Simulation summary

According to PET-OMat-S+D3(BJ) (machine-learned potential), α-gallium orthophosphate (+1.2% equibiaxial strain in (0001)) has a volume of 13.2 Å³ per atom. As measured, unstrained GaPO4 (P3121) has a volume of 12.74 Å³/atom (293 K, diffraction).

According to PBE, LiCuHBr (R3m, rhombohedral) has a shear modulus (Hill average) of 9.41 GPa, a Young's modulus (Hill average) of 25.38 GPa, an elastic constant C11 of 45.00 GPa, an elastic constant C12 of 20.43 GPa and an elastic constant C13 of 17.63 GPa.

At the PET-MAD-S 1.6 (machine-learned potential) level, tetragonal tungstic oxide (P4/nmm, tetragonal) shows a shear modulus (Hill average) of 85.64 GPa, a Young's modulus (Hill average) of 215.0 GPa, an elastic constant C11 of 308.7 GPa, an elastic constant C12 of 168.6 GPa, an elastic constant C13 of 82.67 GPa and an elastic constant C33 of 156.9 GPa.

At the rSCAN level, quartz (silicon dioxide) (P3221, trigonal) (remark: doubtful: it includes the strain energy of another functional's geometry) shows an energy relative to the Imma structure of -15.52 meV/atom.

At the PBEsol level, Na2ClBr (R-3m, rhombohedral) shows a static permittivity of 6.3.

At the PBEsol level, cesium silver antimony bromide (P4/mmm, tetragonal) shows a volume of 34.5 Å³ per atom.

According to MACE-MPA-0 (machine-learned potential), rutile-type tantalum dioxide has a volume of 12.0 Å³ per atom. Experiment gives TaO2 (I41/a) a volume of 11.31 Å³/atom (diffraction).

At the GW (G0W0@PBE) level, KCuH2O2 (C2, monoclinic) shows a calculated smallest direct gap of 4.690 eV.

At the HSE06 level, SnSi4 (R3m, rhombohedral) (+1.2% equibiaxial strain in (0001)) shows a calculated smallest direct gap of 0.798 eV.

According to PBEsol, RbK5Br6 (C2/m) (on the lattice of RbK5Cl6) has a mean distance to the nearest neighbour of 3.102 Å and a mean distance from the Br site to its 6 nearest neighbours of 3.137 Å.

At the PET-OMat-S (machine-learned potential) level, BaFe2ZrO6 (P4/mmm, tetragonal) shows a bulk modulus of 147 GPa.

According to PBE+U, Li4Fe3NiO8 (R-3m, rhombohedral) has a lattice constant a of 5.914 Å and a lattice constant c of 14.63 Å.

According to PET-OMat-S (machine-learned potential), TiSiC2 (P63mc, hexagonal) has a volume of 11.9 Å³ per atom.

At the PW91 level, SnCSi2O8 (C2, monoclinic) shows a calculated band gap of 2.96 eV.

At the PET-OMAD-S (machine-learned potential) level, Nb2Ta3C5 (R3m) shows an energy of formation of -0.09 eV per atom.

According to PBEsol, B2 AlIr (Pm-3m) (remark: doubtful) has a density of states within about 0.2 eV of the Fermi level of 0.268 states/eV per atom.

According to MACE-MPA-0 (machine-learned potential), RuCoNiAl3 (P4mm, tetragonal) has an energy of formation of -0.65 eV per atom.

According to r2SCAN, half-Heusler DyPtBi (remark: not the ground state) has a density of states within about 0.2 eV of the Fermi level of 2.545 states/eV per atom, a mean Fermi velocity of 0.514 10⁵ m/s, a spin polarisation near the Fermi level of -94.03 % and a largest spin moment on one atom of 4.725 μB.

According to PET-OMat-S (machine-learned potential), RhCo2 (P-3m1) has a bulk modulus of 188 GPa.

At the SevenNet-0 (machine-learned potential) level, rock-salt germanium monosulfide shows an energy of formation of -0.15 eV per atom. When GeS (Pnma) is measured, the formation enthalpy is -69 kJ/mol (298 K).

According to SevenNet-0 (machine-learned potential), Fe2Co5Pd3 (P3m1, trigonal) has a volume of 12.8 Å³ per atom.

According to PBE, Na2LiAg2F5 (Imm2, orthorhombic) (at 12 GPa) has a longest distance from F to its first shell of neighbours of 2.391 Å and a change in volume of -15.13 %.

According to PBEsol, zinc metasilicate (Imm2, orthorhombic) (+2% equibiaxial strain in (010)) has a mean electron mass of 0.31 electron masses.

According to MACE-MPA-0 (machine-learned potential), AgScSe2 (R-3m) has an energy of formation of -1.05 eV per atom.

At the PET-OMAD-S (machine-learned potential) level, Cs2SnGeI6 (P4/m, tetragonal) (-3% [100] uniaxial strain, lateral dimensions fixed) shows an energy relative to the unstrained cell of 3.311 meV/atom and a uniaxial stress, positive in tension of -0.842 GPa.

According to HSE06, wurtzite beryllia (+2.4% equibiaxial strain in (0001)) has a calculated band gap of 8.82 eV. Measurements on unstrained BeO (wurtzite, P63mc) find a band gap of 10.5 eV (approximate value).

According to revPBE, zinc silicon nitride (P3m1, trigonal) has a lowest optical phonon at the zone centre (negative if imaginary) of 157.8 cm⁻¹.

According to PBE, Mn3Co3Sn2 (P-4m2, tetragonal) (-0.8% equibiaxial strain in (001)) has a net moment of 1.53 μB per atom.

At the r2SCAN level, PbHgTe2 (R-3m, rhombohedral) (at 3 GPa) shows a volume of 29.7 Å³ per atom.

At the PET-MAD-S 1.6 (machine-learned potential) level, rock-salt gallium(III) phosphide (Fm-3m, cubic) (at 1.5 GPa) (remark: doubtful: it includes the strain energy of another functional's geometry) shows an enthalpy relative to the P63/mmc structure of -77.94 meV/atom.

At the SCAN level, a two-dimensional crystal of Sb2Se2Te (+1.5% equibiaxial in-plane strain) (remark: doubtful) shows an electron affinity of 4.61 eV.

According to LDA, Hf4TiWSi2O16 (P-4m2, tetragonal) has an energy of formation of -3.35 eV per atom.